Computed values

Experiment gives unstrained ZnS (2H, P63mc) a band gap of 3.91 eV (2 K, gap at Gamma). According to hybrid DFT (HSE06), wurtzite ZnS (under uniaxial strain of -2.4% in the [11$\bar{2}$0] direction, other dimensions fixed) has a calculated E$_{gap}$ of 3.3 eV.
According to DFT-PBEsol, InCuAuZr (space group F$\bar{4}$3m, no. 216) has a mean atomic volume of 18 Å3/atom.
According to r2SCAN+SOC, ordered Zr$_{0.5}$Ti$_{0.5}$AgCuIn (space group P$\bar{4}$m2, no. 115) has a DOS within ~0.2 eV of E$_{F}$ of 0.443 states/eV per atom.
According to DD-RSH-CAM, Rb$_{2}$H$_{2}$Te (space group C2/c, no. 15) (under biaxial strain of +1.6% in the (100) plane, other dimensions fixed) (remark: doubtful: the step to a band edge, which was taken from another method's bands, may not hold here) has a calculated E$_{g}$ (direct) of 4.971 eV.
According to PBEsol+U+SOC, NiTeO (space group P4/nmm, no. 129) (remark: doubtful: a missing or small moment may come from starting with too little spin, or none) has a calculated E$_{gap}$ of 0.0 eV.
According to DFT (LDA), KLaO2 (space group R-3m) has a hole eff. mass (directional harmonic avg.) of 1.505 m₀.
According to MACE-MPA-0 (machine-learned potential), Li3NbO4 (space group I4/mmm) (remark: without LO-TO splitting) has a highest optical phonon frequency at Γ of 684 cm-1.
In experiments on unstrained CuO (C2/c), the volume is 10.11 Å³/atom (diffraction). At the vdW-DF-cx level, CuO (space group P4$_{2}$/mmc, no. 131) (+1.5% (100) biaxial strain) shows a mean atomic volume of 11 Å3/atom.
According to HSE06+D3(BJ), ordered InGaTe$_{0.5}$S$_{2.5}$ (space group Cm, no. 8) has a B$_{0}$ of 42 GPa.
At the HISS level, PtNiSb$_{2}$ (space group P$\bar{3}$m1, no. 164) shows a DOS within ~0.4 eV of E$_{F}$ of 0.317 states/eV per atom.
According to hybrid DFT (HSE06), VRb$_{2}$Cl$_{3}$F (space group Immm, no. 71) (remark: not the ground state; without LO-TO splitting) has a highest optical phonon frequency at Γ of 340 cm-1.
According to Stillinger-Weber (force field), ordered Hg$_{0.8}$Cd$_{0.2}$Se$_{0.4}$Te$_{0.6}$ (space group Imm2, no. 44) (+1% (010) biaxial strain) has a strain energy of 1.390 meV/atom and an average in-plane normal stress (+ tensile, − compressive) of 0.708 GPa.
At the SOGGA level, ZnNiPtHf (space group F$\bar{4}$3m, no. 216) shows a calculated E$_{gap}$ of 0.0 eV.
At the hybrid DFT (HSE06) level, tetragonal InAgS$_{2}$ shows a heat of formation of -0.5 eV per atom.
At the DFT (LDA) level, Pb$_{5}$C$_{2}$Ge$_{2}$Sn (space group R3m, no. 160) shows a calculated E$_{gap}$ of 0.0 eV.
According to PET-OMAD-S (machine-learned potential), SrLi$_{4}$As$_{2}$ (space group R$\bar{3}$m, no. 166) has a lowest optical phonon frequency at Γ (imaginary shown as negative) of 89.52 cm-1, a lattice thermal conductivity (κ$_{xx}$ + κ$_{yy}$ + κ$_{zz}$)/3 at 300 K of 3.365 W/m·K, a κ$_{lat}$ ⊥ c at 300 K of 3.674 W/m·K, a κ$_{L}$ along the c axis at 300 K of 2.747 W/m·K and an isotropic average of the lattice thermal conductivity tensor at 300 K in the absence of isotopic disorder of 3.389 W/m·K.
At the DFT (r2SCAN) level, marcasite FeTe$_{2}$ shows a distance from Te to its farthest first-shell neighbor of 2.565 Å.
According to DFT (r2SCAN), ordered CuS$_{0.25}$Se$_{0.25}$Te$_{0.5}$ (space group P3m1, no. 156) (+3% (10$\bar{1}$0) biaxial strain) has a lowest optical phonon frequency at Γ (imaginary shown as negative) of 37.24 cm-1.
According to DFT (r2SCAN), Ag$_{2}$CaGe$_{2}$ (space group I4/mmm, no. 139) (+1% uniaxial deformation along [110]) has an average transverse strain of -0.327 %.
At the rev-vdW-DF2 level, wurtzite InAs (+1.6% uniaxial deformation along [0001]) shows a strain energy of 1.991 meV/atom and a σ (uniaxial, tension positive) of 1.369 GPa.
At the DFT-PBEsol level, AlGa$_{6}$AsSb$_{6}$ (space group Imm2, no. 44) (under uniaxial strain of +1% in the [100] direction, other dimensions fixed) shows a strain energy of 0.877 meV/atom and a σ (uniaxial, tension positive) of 1.005 GPa.
At the DFT-PBEsol level, Mg4RhPd2Au (space group R-3m) shows a calculated E$_{gap}$ of 0.0 eV.
According to DFT (r2SCAN), FeIr$_{4}$ (space group R$\bar{3}$m, no. 166) has a mean atomic volume of 14 Å3/atom.
At the revTPSS level, Zn$_{6}$ScY (space group P4/mmm, no. 123) shows a mean atomic volume of 16 Å3/atom.